Computed values

- Pt4PdCu7 intermetallic [No. 164]: DFT (PBEsol) mean density of states in a window of roughly ±0.4 eV centred on EF 0.430 states/eV per atom, Voigt–Reuss–Hill shear modulus 81.75 GPa, Hill-averaged Young's modulus 217.3 GPa, elastic modulus C11 366.4 GPa, elastic modulus C12 155.7 GPa, elastic modulus C13 132.0 GPa
- Ir2AuTe4 [Fd-3m], P substituting for Te, 1 in 32: DFT (r2SCAN) substitution energy 0.31 eV
- strontium ruthenium oxide (SrRu2O6) [No. 193], (10-11) surface plane, 4.1 Å thin film: WC valence band maximum below the vacuum level 5.38 eV
- Cs2BaSn2Te4 [C2/m], neutral Sn-on-Te antisite (7-fold site), 27-atom cell: r2SCAN+D3(BJ)-ATM total spin magnetic moment of the cell 2 Bohr magnetons, maximum spin magnetic moment on a single atom 0.647 Bohr magnetons
- potassium silver osmium chloride (KAgOsCl6) [No. 149], Se_Cl, 1 in every 18 substituted: DFT (r2SCAN) total spin magnetic moment of the cell 5 Bohr magnetons, maximum spin magnetic moment on a single atom 1.264 Bohr magnetons
- yttrium platinum silicide (YPt2Si) [No. 62], (100) surface plane, 10.9 Å thin film: r2SCAN+SOC work function Φ 4.88 eV
- Zn4Te3Se [No. 107]: hybrid DFT (HSE06) (remark: doubtful: it includes the strain energy of another functional's geometry) ΔH_mix relative to ZnTe (P4/nmm) and ZnSe (P4/nmm) 3.885 meV/atom
- PdPtSe2O6 [No. 2]: r2SCAN+rVV10 mass per unit volume 6.203 g cm⁻³, mean NN distance 1.787 Å, a-axis length 3.963 Å, length of lattice vector b 5.661 Å, length of lattice vector c 6.631 Å, average distance d_avg from Pd to the 4 nearest atoms 2.020 Å
- calcium fluoride (CaF2) [No. 225], (311) surface plane, 4.9 Å thin film: DFT (r2SCAN) CBM depth below vacuum 0.93 eV
- EuHCl [P4/nmm]: DFT (PBEsol) theoretical occupied-unoccupied gap 0.081 eV
- Ca2Au4InAl3 intermetallic [No. 115], neutral In_Au (site 1 of 3), 30-atom supercell, referenced to the pure elements: r2SCAN+SOC (remark: doubtful: it includes the strain energy of another functional's geometry) ΔEf 0.94 eV
- Sc4RuCo [I422], (100) surface, 9.4 Å film: MACE-MPA-0 (machine-learned potential) surface formation energy 1.08 J m⁻²
- SrRh2SiGe [No. 107], neutral v_Ge, calculated in a cell of 25 atoms: r2SCAN+SOC mean density of states in a window of roughly ±0.4 eV centred on EF 0.369 states/eV per atom
- Al6As5Sb [No. 21], neutral v_As (site 2 of 3), calculated in a cell of 24 atoms: DFT (r2SCAN) (remark: doubtful: the moment doesn't fit the electron count, so bands are partly filled on this k-mesh) total spin magnetic moment of the cell 0.778 Bohr magnetons, maximum spin magnetic moment on a single atom 0.087 Bohr magnetons
- Ga4Al2As3P3 [No. 5]: GFN1-xTB (tight binding) Voigt–Reuss–Hill shear modulus 33.21 GPa, Hill-averaged Young's modulus 83.91 GPa, highest Γ-point phonon frequency of the simulation cell 385.3 cm-1, ΔH_mix relative to Ga2AlP3 (I-4m2) and Ga2AlAs3 (I-4m2) -24.89 meV/atom, Hill-averaged Poisson ratio 0.264, empirical Vickers hardness estimate 5.014 GPa
- L10 CoPt [No. 123], Ti_Pt, 1 in every 16 substituted: MACE-MPA-0 (machine-learned potential) substitution energy -1.16 eV
- Rh4Ni intermetallic [No. 71]: DFT (r2SCAN) volume 13.2 Å^3/atom
- yttrium palladium zinc germanide (YPdZnGe2) [No. 119], Cu_Pd, 1 in every 5 substituted: DFT-LDA (remark: doubtful: it includes the strain energy of another functional's geometry) substitution energy 1.06 eV
- orthorhombic WP2, Na_W, 1 in every 12 substituted: DFT (PBEsol) mean density of states in a window of roughly ±0.4 eV centred on EF 0.227 states/eV per atom
- BaIrIn4 [Pmma], Hg substituting for In (next to 2 Ir), 1 in 16: DFT (r2SCAN) a-axis length 8.732 Å, length of lattice vector b 4.385 Å, length of lattice vector c 8.042 Å, mean distance between the dopant and its 2 nearest neighbours 2.702 Å, relative variation of the volume per atom -0.026 %
- Ti2Ni2Cu2InAl [P-4m2]: DFT (r2SCAN) a-axis length 4.237 Å, length of lattice vector c 6.075 Å
- TiPd intermetallic [No. 123]: r2SCAN+rVV10 volume 15.1 Å^3/atom; vs measured: TiPd (Pm-3m): volume = 16.08 Å³/atom (diffraction)
- Sr3MgIn2 intermetallic, (110) thin film, approximately 9 Å thick, with Al on the outermost In sites: DFT (PBEsol) (remark: doubtful) mean density of states in a window of roughly ±0.2 eV centred on EF 0.951 states/eV per atom
- strontium magnesium bismuth iodide (SrMgBiI) [No. 166]: rVV10 volume 37.5 Å^3/atom
- Sc4IrPt2Zn [R-3m]: optPBE-vdW mean density of states in a window of roughly ±0.4 eV centred on EF 0.638 states/eV per atom
- niobium molybdenum aluminum carbide (Nb2MoAlC2) [No. 156], neutral v_Al (next to 6 Al and 6 Nb), 48-atom supercell, referenced to the pure elements: vdW-DF2 (remark: doubtful: it includes the strain energy of another functional's geometry) ΔEf 2.04 eV
- Co2SnGe [P21/c], (010) surface, 9.4 Å film: MACE-MPA-0 (machine-learned potential) surface formation energy 1.41 J m⁻²
- MnFe2Co3 [Cmmm], (010) surface, 4.0 Å film: MEAM (force field) surface formation energy 2.11 J m⁻²
- Tl2HfCl4Br2 [C2/m]: PET-OMat-S (machine-learned potential) formation energy -1.62 eV atom⁻¹
- Hf4ZrN4 [I4/m], neutral Hf-on-Zr antisite, 36-atom cell, from the pure elements: hybrid DFT (HSE06) (remark: doubtful: it includes the strain energy of another functional's geometry) ΔEf 0.31 eV
- La3Pd2Sn4 [C2/m], (010) surface, 4.7 Å film: hybrid DFT (HSE06) (remark: doubtful: it includes the strain energy of another functional's geometry) surface formation energy 0.92 J m⁻²
- Cd3ZnS2Te2 [No. 156], neutral v_Zn, 32-atom supercell, referenced to the pure elements: AM05 (remark: doubtful: it includes the strain energy of another functional's geometry) ΔEf 2.52 eV